Computed values

AM05 gives Nd3Ni13B2 in No. 191 a volume of 13 Å³/atom. In the lab, Nd3Ni13B2 (P6/mmm) shows a volume of 13.14 Å³/atom (diffraction).
r²SCAN with spin-orbit coupling gives Th2Se5 in No. 60 (r²SCAN-relaxed geometry) a theoretical band gap of 1.0 eV.
optB88-vdW gives CrOCl in No. 59 a lattice constant a of 3.182 Å, a lattice constant b of 3.869 Å and a lattice constant c of 7.731 Å. Experimentally, it has a = 3.179 Å (on the paper's own axes).
r²SCAN with its own U and V predicts that VOCl in No. 59 (structure optimized with r2SCAN+rVV10+U) has a spin moment of V of 1.56 μB. In the lab, VOCl (Pmmn) shows an ordered moment of 1.3 μB (for V, roughly, at 2 K, by neutron diffraction, on a powder).
optB88-vdW gives Cs2CuCl4 in Pnma a spin moment of Cu of 0.49 μB.
MS2 predicts that Nb2AlC MAX phase in P63/mmc has an isotropic shear modulus of 123 GPa, an isotropic Young's modulus of 302 GPa, an isotropic Poisson's ratio of 0.229, an elastic constant C11 of 330 GPa, an elastic constant C12 of 98.5 GPa and an elastic constant C13 of 125 GPa. Experiment gives it a shear modulus of 117 GPa (polycrystal, ultrasonic speeds of sound), a Young's modulus of 294 GPa (ceramic) and a Poisson's ratio of 0.21.
HSE predicts that iron pyrite (FeS2) (r²SCAN-relaxed geometry) has a theoretical band gap of 2.2 eV.
revPBE predicts that Hg3AsS4Br in P63mc (remark: it relaxed far from the starting structure) has a lattice constant a of 7.598 Å and a lattice constant c of 14.400 Å. Measurements on Hg3AsS4Br (P63mc) find a = 7.43, c = 9.364 Å (hexagonal).
PBE0 predicts that ScCo2 in No. 227 has a net moment of 0.0 μB/atom.
PBE+D3 gives potassium red bronze (KMo3O9) a lattice constant a of 14.673 Å, a lattice constant b of 7.678 Å, a lattice constant c of 6.412 Å and a cell angle β of 92.81 degrees.
GLLB-SC predicts that chalcopyrite LiInTe2 in No. 122 (geometry: r2SCAN-rVV10) has a theoretical least direct gap of 2.61 eV. In experiments on it, the band gap is 1.5 eV (tetragonal, direct).
BLYP gives monoclinic GeP (remark: it relaxed far from the starting structure) a lattice constant a of 25.617 Å, a lattice constant b of 3.734 Å, a lattice constant c of 13.808 Å and a cell angle β of 131.40 degrees. In experiments on GeP (C2/m), a = 15.14, b = 3.638, c = 9.19 Å (on the paper's own axes).
PBE+U gives Mn2SiO4 in No. 62 an energy of formation of -2.5 eV/atom. In experiments on it, the formation enthalpy is -1678.5 kJ/mol, or -2.4852 eV/atom (tephroite, 298 K).
RPBE gives AlVTe2O8 in P21/c (remark: it relaxed far from the starting structure) a volume of 17 Å³/atom. Experimentally, it has a volume of 13.05 Å³/atom (298 K, diffraction).
GGA-PBE predicts that sphalerite (ZnS) has a volume of 20 Å³/atom. In experiments on it, the volume is 19.09 Å³/atom (diffraction).
GGA-PBEsol gives BaCoF4 in Cmc21 (remark: in its own antiferromagnetic order) a net moment of 0.0 μB/atom.
revTPSS gives SmBiW2O9 in No. 62 (remark: 4f levels left out) a theoretical band gap of 3.0 eV.
revPBE predicts that CuMnO2 in C2/m has a theoretical least direct gap of 1.03 eV.
r²SCAN gives Cs2AgBiBr6 in Fm-3m a bulk modulus of 25 GPa. In the lab, it shows a bulk modulus of 27.3 GPa.
vdW-DF2 predicts that Y-123 (Ba2YCu3O7) has a longitudinal speed of sound of 5.24 km/s, a transverse speed of sound of 2.86 km/s and a Debye temperature of 385 K. In experiments on it, the longitudinal speed of sound is 4.2 km/s (ceramic, 300 K), the transverse speed of sound is 2.6 km/s (ceramic, 300 K) and the Debye temperature is 375 K (ceramic, calorimetric, unirradiated).
B3LYP predicts that Ir2S3 in No. 60 has a volume of 16 Å³/atom.
B3LYP gives NaTl-type LiIn an isotropic shear modulus of 9.98 GPa, an isotropic Young's modulus of 27.1 GPa, an isotropic Poisson's ratio of 0.360, an elastic constant C11 of 34.9 GPa, an elastic constant C12 of 31.0 GPa and an elastic constant C13 of 31.0 GPa. In the lab, it shows a C11 of 55.89 GPa (single crystal, 293 K, ultrasonic) and a C12 of 41.69 GPa (single crystal, 293 K, ultrasonic).
r²SCAN+D3 gives BaSi2O5 in Pnma an energy of formation of -3.2 eV/atom. Experiment gives it a formation enthalpy of -609 kcal/mol (298 K).
LDA gives face-centered cubic Rh a lattice constant a of 3.754 Å. Experimentally, it has a = 3.805 Å (fcc).
AFQMC, under hydrostatic pressure predicts that chalcopyrite CdSiP2 (r²SCAN-relaxed geometry) (remark: in a supercell of 8 atoms, carried to the infinite crystal by the RPA) has a bulk modulus of 89 GPa. When it is measured, the bulk modulus is 97 GPa (chalcopyrite).
rVV10 predicts that CeNi2Al3 in P6/mmm has a longitudinal speed of sound of 6.06 km/s, a transverse speed of sound of 3.53 km/s and a Debye temperature of 458 K.
GGA-PBEsol predicts that famatinite-type Cu3SbSe4 has a lattice constant a of 5.628 Å and a lattice constant c of 11.180 Å. In the lab, it shows a = 5.654, c = 11.256 Å (tetragonal).
G0W0 from r²SCAN, plus r²SCAN's shift by spin-orbit coupling predicts that defect chalcopyrite HgGa2S4 (r²SCAN-relaxed geometry) has a theoretical band gap of 3.0 eV. Experiment gives it a band gap of 2.84 eV.
BEEF-vdW predicts that Ni2P in P-62m has a volume of 11 Å³/atom. As measured, it has a volume of 11.17 Å³/atom (diffraction).
PBE+D3 gives portlandite Ca(OH)2 a highest phonon at Γ with LO-TO splitting of 3710 cm⁻¹.
r²SCAN gives A15 Zr3Au a lattice constant a of 5.506 Å. Measurements on it find a = 5.482 Å (A15).
r²SCAN0 gives Zn4Si2O7(OH)2·H2O in No. 44 a theoretical band gap of 6.4 eV.